Simulation summary

* 1T-NiTe2: r2SCAN+rVV10 K_0 55 GPa [measured: bulk modulus = 53.3 GPa (synchrotron powder XRD at room temperature)]
* BaPd2S4 [P21/m]: r2SCAN magnetic moment per atom 0.00 Bohr magnetons per atom
* Ag1 O48 Si15 Zn16 [P1, no. 1]: r2SCAN highest magnetic moment on any atom 0.67 μ_B, J_s 0.04 T
* Ge7 Sn24 Te32 W1 [R3m, no. 160]: r2SCAN+rVV10 cell volume per atom 30.9 Å³/atom